DFT results

Mg2Zn4S3Te3 (Cm)
functional: PBEsol+D3(BJ)
calculated smallest direct gap: 0.629 eV

arsenic triselenide (C2/m), two-dimensional crystal, 1 ML
functional: HSE06@PBE
calculated smallest direct gap: 1.400 eV
expt.: bulk As2Se3 (phase not stated): smallest direct gap 2.0 eV (single crystal, 300 K, optical absorption)

Sb4SeS5 (Cm), two-dimensional crystal, 3-layer-thick film
functional: PBE0@PBE
calculated smallest direct gap: 0.945 eV

rock-salt AgCl (Fm-3m), (001) surface, 14.0 Å film
functional: r2SCAN meta-GGA
calculated smallest direct gap: 2.755 eV
expt.: bulk AgCl (Fm-3m): smallest direct gap 5.1 eV (roughly, at an unstated temperature, from the absorption edge)